Simulation summary

Within DFT (PBEsol), lithium platinum oxide (Li2PtO3) [C2/m] (+2.25% [100] uniaxial strain) is found to have a strain-induced change in total energy of 2.310 meV atom⁻¹ and a uniaxial stress (+ tensile, − compressive) of 3.546 GPa. Within PET-OMat-S (machine-learned potential), magnesium cadmium tin sulfide (MgCdSnS3) [Cm] is found to have a V/N of 21.3 Å^3/atom. Within HISS, hexagonal VSi2 ((11-20) in-plane biaxial strain of +2%) is found to have a wavenumber of the lowest-lying optical phonon at the Brillouin zone centre (negative if imaginary) of 171.0 cm⁻¹. NbW [Cmm2] was studied in r2SCAN meta-GGA, where its ρ equals 13.68 g/cm^3, its mean nearest-neighbour distance equals 2.759 Å, its unit-cell parameter a equals 3.212 Å, its cell parameter along the b axis equals 4.566 Å, its c equals 13.75 Å and its avg. 1NN shell distance (Nb site) equals 2.961 Å. N2 Si1 Zn1 [R3m] was studied in DFT-LDA, where its V/N equals 10.2 Å^3/atom. RuAuBi2O6 [R3] was studied in DFT (PBEsol) (remark: doubtful: the cell is unstable against strain in DFT), where its elastic stiffness c11 equals 109.2 GPa, its elastic stiffness c12 equals 224.8 GPa, its elastic stiffness c13 equals 60.89 GPa, its elastic stiffness c33 equals 68.39 GPa and its elastic stiffness c44 equals 23.94 GPa. gold indium sulfide (AuInS2) [P-4m2] was studied in HSE06 hybrid DFT, where its calculated E_gap equals 0.24 eV. Within DFT (PBEsol), Ta2CrIr [P4/mmm] (-3.6% biaxial strain in the (001) plane) is found to have a wavenumber of the lowest-lying optical phonon at the Brillouin zone centre (negative if imaginary) of 104.7 cm⁻¹. MgBiO3 [R-3] was studied in HSE06 hybrid DFT, where its wavenumber of the lowest-lying optical phonon at the Brillouin zone centre (negative if imaginary) equals 99.08 cm⁻¹. LaPdGe2Si [I4mm] (+1% biaxial strain in the (100) plane) was studied in DFT-LDA, where its V/N equals 19.0 Å^3/atom. Within Stillinger-Weber (force field), cadmium mercury sulfide (CdHgS2) [P3m1] ((0001) in-plane biaxial strain of +2.4%) is found to have a strain-induced change in total energy of 10.90 meV atom⁻¹ and a mean biaxial stress (tension positive) of 2.839 GPa. Within r2SCAN meta-GGA, cubic perovskite SrFeO3 is found to have a N(E) within ~0.4 eV of E_F of 0.162 states/eV per atom, a spin polarization P close to the Fermi level of 11.49 % and a maximum local spin moment of 3.309 μB. When it is measured, the ordered moment is 2.96 μB (cubic perovskite, single crystal, for Fe, 2 K, single-crystal neutron diffraction).